Computed values

GGA-PBEsol predicts that Na2Zn2O3 in P43212 has a mean atomic volume of 12.8 Å^3/atom. In the lab, Na2Zn2O3 (P21/c) shows a volume of 12.91 Å³/atom (diffraction).
GGA-PBE predicts that zinc blende AlP in F-43m, no. 216 (biaxially strained by +1.5% in the (001) plane) has a mean atomic volume of 21.2 Å^3/atom.
GGA-PBEsol gives Ag<sub>2</sub>CdMg in Fm-3m, no. 225 a mean atomic volume of 17.9 Å^3/atom. When it is measured, the volume is 18.29 Å³/atom (diffraction).
GGA-PBEsol gives Nb<sub>2</sub>PtS<sub>10</sub>Sn<sub>2</sub> in Cm, no. 8 ([001]–[010] shear strain: +3%) (remark: doubtful: the gap is so narrow that the bands may be crossed or inverted) a theoretical E<sub>g</sub> (direct) of 0.235 eV.
GGA-PBE gives Br<sub>5</sub>LiNa<sub>4</sub> in I4/mmm, no. 139 a ρ<sub>calc</sub> of 3.146 g cm⁻³, an average nearest-neighbor distance ⟨d<sub>NN</sub>⟩ of 2.897 Å, an a-axis lattice constant of 4.218 Å, a c of 29.57 Å and a mean Br-site bond distance (CN = 6) of 2.974 Å.
EAM (force field) predicts that AgCo<sub>2</sub>Cu<sub>2</sub> in C2/m, no. 12 (under uniaxial strain of +1% in the [001] direction) has a mean atomic volume of 12.9 Å^3/atom.
EAM (force field) predicts that AgAlCoTi in P4mm, no. 99 (remark: doubtful: it relaxed to a cell whose proportions differ from the given one's by over 8%) has a mean atomic volume of 15.7 Å^3/atom.
rev-vdW-DF2 gives O<sub>4</sub>V in C2/c, no. 15 an E<sub>form</sub> of -1.26 eV per atom.